PdReSe4 (P3m1, #156) (at 0.5 GPa) was studied in LDA (VWN), where its magnetic moment per atom equals 0.1 μ_B/atom.

Within PBEsol, SrCaRu2O6 (I-42m, #121) (at 8 GPa) is found to have a magnetic moment per atom of 0.3 μ_B/atom.

Within vdW-DF-C09, CuMnV2Se7 (C2, #5) is found to have a magnetic moment per atom of 0.4 μ_B/atom.

Within WC, Ti2Mo2Co5Ni (P4/mmm, #123) is found to have a magnetic moment per atom of 0.6 μ_B/atom.

Within LDA+U, H4MnO2Br2 (C2/m) (+3% uniaxial strain along [010]) (remark: not the ground state) is found to have a magnetic moment per atom of 0.6 μ_B/atom.

Within PBEsol, NbWCo4 (F-43m, #216) is found to have a magnetic moment per atom of 0.1 μ_B/atom.

hexagonal MnPtGa (P6_3/mmc, #194) was studied in PBE, where its magnetic moment per atom equals 1.2 μ_B/atom. In the lab, it shows a saturation moment per atom of 0.8767 μB (Ni2In type, powder, 4 K, VSM magnetometry).

Within PBE, GeFe2O4 (Fd-3m, #227) (at 12 GPa) is found to have a magnetic moment per atom of 1.1 μ_B/atom.

Within PBEsol, VO2 (I4/mmm, #139) (+1% (100) biaxial strain) is found to have a magnetic moment per atom of 0.3 μ_B/atom.

Within vdW-DF, BaNiF4 (Cmc2_1, #36) (+1.5% strain along [100], no Poisson relaxation) is found to have a magnetic moment per atom of 0.3 μ_B/atom.

Within r2SCAN, Ni2PCl (P3m1, #156) is found to have a magnetic moment per atom of 0.2 μ_B/atom.

HgMn5O8 (F-43m, #216) was studied in PBE+U, where its magnetic moment per atom equals 1.5 μ_B/atom.